First-principles data

With r2SCAN, we obtain for an Ag-on-Pt substitution in orthorhombic platinum silicide [Pnma] (1 out of 16) (remark: doubtful: the k-mesh, or the interpolation on it, may be too coarse) a cell length a of 5.626 angstrom, a cell length b of 3.619 angstrom and a c-axis length of 5.964 angstrom. Calculations on a Si-on-W substitution in Al12 W1 [Im$\bar{3}$] (1 out of 4) with r2SCAN yield a cell length a of 7.536 angstrom, a mean dopant–neighbour distance over the 12 closest atoms of 2.783 angstrom and a ΔV/V (per-atom volumes) of -0.109 %. With r2SCAN, we obtain for a Ca-on-Ta substitution (site 1 of 2) in Ir1 Ta1 [Pmma] (1 out of 12) a cell length a of 13.82 angstrom, a cell length b of 2.892 angstrom, a c-axis length of 4.836 angstrom, a mean dopant–neighbour distance over the 12 closest atoms of 2.880 angstrom and a ΔV/V (per-atom volumes) of 1.557 %. Calculations on Hf3Cu6Ga5 [C2/m] with r2SCAN yield a cell length a of 12.34 angstrom, a cell length b of 8.756 angstrom and a c-axis length of 4.044 angstrom. With r2SCAN, we obtain for LaZnSi [I41md] a cell length a of 4.289 angstrom, a c-axis length of 14.67 angstrom, a calculated density of 5.719 g/cm3, a nearest-neighbor distance averaged over all atoms of 2.710 angstrom and a shortest interatomic distance d$_{min}$ of 2.439 angstrom. Calculations on Co1 Ni6 Sb1 [P4/mmm] with r2SCAN yield a cell length a of 3.605 angstrom, a c-axis length of 7.169 angstrom, a calculated density of 9.497 g/cm3, a nearest-neighbor distance averaged over all atoms of 2.486 angstrom and an average distance from Ni to its 12 nearest neighbors of 2.545 angstrom. Calculations on a Pb-on-Sn substitution (next to 4 Si) in Ge3 Si2 Sn3 [Pmm2] (1 out of 12) with r2SCAN yield a cell length a of 4.193 angstrom, a cell length b of 4.232 angstrom, a c-axis length of 11.99 angstrom, a mean dopant–neighbour distance over the 4 closest atoms of 2.650 angstrom and a ΔV/V (per-atom volumes) of 0.551 %. Calculations on a Fe-on-Mn substitution (site 2 of 3) in Mn3 O6 W1 [R3] (1 out of 12) with r2SCAN yield a cell length a of 5.269 angstrom, a c-axis length of 14.01 angstrom, a mean dopant–neighbour distance over the 6 closest atoms of 2.128 angstrom and a ΔV/V (per-atom volumes) of -0.706 %. With r2SCAN, we obtain for Mn1 Na1 O6 Si2 [C2/c] a cell length a of 9.516 angstrom, a cell length b of 8.605 angstrom, a c-axis length of 5.367 angstrom, a calculated density of 3.601 g/cm3, a nearest-neighbor distance averaged over all atoms of 1.716 angstrom and a ∠(a, c) of the conventional cell of 105.0 °. Experimentally, Mn1 Na1 O6 Si2 (C2/c) has a = 9.513, b = 8.621, c = 5.354 Å (295 K, on the paper's own axes) and a density of 3.51 g/cm³ (clinopyroxene). Calculations on Sn substituting for Mg in MgNi2AuN [P4/mmm] (1 in 6) with r2SCAN yield a cell length a of 3.816 angstrom, a c-axis length of 4.224 angstrom, a mean dopant–neighbour distance over the 2 closest atoms of 2.236 angstrom and a ΔV/V (per-atom volumes) of 2.400 %. With r2SCAN, we obtain for a Co-on-Ga substitution in 2H-gallium(III) phosphide (1 out of 18) a cell length a of 3.826 angstrom, a c-axis length of 6.328 angstrom, a mean dopant–neighbour distance over the 4 closest atoms of 2.259 angstrom and a ΔV/V (per-atom volumes) of -0.973 %. Calculations on ZrSn3S5BrTe2 [Cm] (close pair) with r2SCAN yield a cell length a of 13.31 angstrom, a cell length b of 7.969 angstrom, a c-axis length of 13.18 angstrom and a closest separation of the Br atom pair of 3.522 angstrom. Calculations on Zr6AuSn2 [P31m] with r2SCAN yield a cell length a of 7.934 angstrom and a c-axis length of 3.706 angstrom. Calculations on a P-on-S substitution (site 1 of 2) in Hg1 S4 Te2 Zn5 [R3] (1 out of 8) with r2SCAN yield a cell length a of 6.971 angstrom, a c-axis length of 20.08 angstrom, a mean dopant–neighbour distance over the 4 closest atoms of 2.347 angstrom and a ΔV/V (per-atom volumes) of 0.097 %. With r2SCAN, we obtain for an Ir-on-In substitution in indium(III) antimonide (InSb) [P3m1] (1 out of 18) a cell length a of 4.603 angstrom, a c-axis length of 7.588 angstrom, a mean dopant–neighbour distance over the 4 closest atoms of 2.552 angstrom and a ΔV/V (per-atom volumes) of -1.105 %. Calculations on Ca1 Ga1 Ir2 Si1 [P4/nmm] with r2SCAN yield a cell length a of 4.125 angstrom, a c-axis length of 10.13 angstrom, a calculated density of 10.07 g/cm3, a nearest-neighbor distance averaged over all atoms of 2.554 angstrom and a shortest interatomic distance d$_{min}$ of 2.362 angstrom. Calculations on a K-on-Na substitution in Bi2 Na1 [Fd$\bar{3}$m] (6.25% K substitution) with r2SCAN yield a cell length a of 9.340 angstrom. With HSE06+D3, we obtain for AgCrO3F [C2/m] a cell length a of 9.237 angstrom, a cell length b of 8.153 angstrom, a c-axis length of 4.949 angstrom, a calculated density of 4.052 g/cm3, a nearest-neighbor distance averaged over all atoms of 1.728 angstrom and a ∠(a, c) of the conventional cell of 93.86 °. Calculations on a Na-on-Nb substitution (5-fold site) in Ba2 Nb5 O9 [P4/mmm] (1 out of 10) with r2SCAN yield a cell length a of 4.189 angstrom, a c-axis length of 12.32 angstrom, a mean dopant–neighbour distance over the 5 closest atoms of 2.172 angstrom and a ΔV/V (per-atom volumes) of 1.126 %. With r2SCAN+rVV10, we obtain for Br1 Cl1 Sn1 [Pnma] a cell length a of 8.300 angstrom, a cell length b of 4.181 angstrom and a c-axis length of 9.818 angstrom. With r2SCAN, we obtain for Cs2CoF6 [Fm-3m] a cell length a of 8.911 angstrom. As measured, it has a = 8.914 Å (diffraction). Calculations on Hf substituting for Nb in NbRh4Al5 [P4/mmm] (1 in 4) with r2SCAN yield a cell length a of 2.962 angstrom, a c-axis length of 15.93 angstrom, a mean dopant–neighbour distance over the 12 closest atoms of 2.920 angstrom and a ΔV/V (per-atom volumes) of 0.595 %. With r2SCAN, we obtain for a Mo-on-Cu substitution in orthorhombic copper germanium selenide (25% Mo substitution) a cell length a of 3.973 angstrom, a cell length b of 12.16 angstrom, a c-axis length of 5.754 angstrom, a mean dopant–neighbour distance over the 4 closest atoms of 2.389 angstrom and a ΔV/V (per-atom volumes) of 7.366 %. With r2SCAN, we obtain for Ba9In4 [I4/m] a cell length a of 14.11 angstrom, a c-axis length of 5.985 angstrom, a calculated density of 4.725 g/cm3, a nearest-neighbor distance averaged over all atoms of 3.602 angstrom and a shortest interatomic distance d$_{min}$ of 3.549 angstrom. Calculations on a Ge-on-Te substitution in mercuric telluride (HgTe) [F$\bar{4}$3m] (1 out of 27) with r2SCAN yield a cell length a of 6.555 angstrom, a mean dopant–neighbour distance over the 4 closest atoms of 2.552 angstrom and a ΔV/V (per-atom volumes) of -0.967 %. Calculations on B1 Ni2 Pd1 [Cmcm] with r2SCAN yield a cell length a of 2.953 angstrom, a cell length b of 8.326 angstrom, a c-axis length of 6.681 angstrom, a calculated density of 9.487 g/cm3, a nearest-neighbor distance averaged over all atoms of 2.087 angstrom and a shortest interatomic distance d$_{min}$ of 2.029 angstrom. Calculations on BaIrO3 [P63mc] with r2SCAN yield a cell length a of 5.774 angstrom, a c-axis length of 5.157 angstrom, a calculated density of 8.422 g/cm3, a nearest-neighbor distance averaged over all atoms of 2.192 angstrom and an average distance from Ba to its 9 nearest neighbors of 2.884 angstrom. Experiment gives BaIrO3 (9R, C2/m) a density of 8.84 g/cm³ (crystallographic density). Calculations on a Br-on-F substitution (next to 1 Ga) in MgAg$_{2}$GaF$_{7}$ weberite (1 out of 28) with HSE06 yield a cell length a of 7.341 angstrom, a cell length b of 10.38 angstrom, a c-axis length of 7.911 angstrom, a ⟨d$_{NN}$⟩ at the dopant site of 2.518 angstrom and a ΔV/V (per-atom volumes) of 3.206 %. Calculations on Hf1 Ir1 Rh1 Sc1 [F$\bar{4}$3m] with r2SCAN yield a cell length a of 6.474 angstrom. With r2SCAN, we obtain for Ba1 Mg2 Si2 Sr1 [P4mm] a cell length a of 4.592 angstrom and a c-axis length of 7.720 angstrom. Calculations on a Zr-on-Y substitution in Cu1 Se2 Y1 [P2$_{1}$/c] (1 out of 8) with HSE06 yield a cell length a of 6.638 angstrom, a cell length b of 7.267 angstrom, a c-axis length of 7.005 angstrom, a mean dopant–neighbour distance over the 11 closest atoms of 3.056 angstrom and a ΔV/V (per-atom volumes) of -1.050 %. With r2SCAN, we obtain for Ti substituting for Cr in HfCrRuAl [F-43m] (1 in 8) a cell length a of 6.292 angstrom, a mean dopant–neighbour distance over the 8 closest atoms of 2.744 angstrom and a ΔV/V (per-atom volumes) of 0.646 %.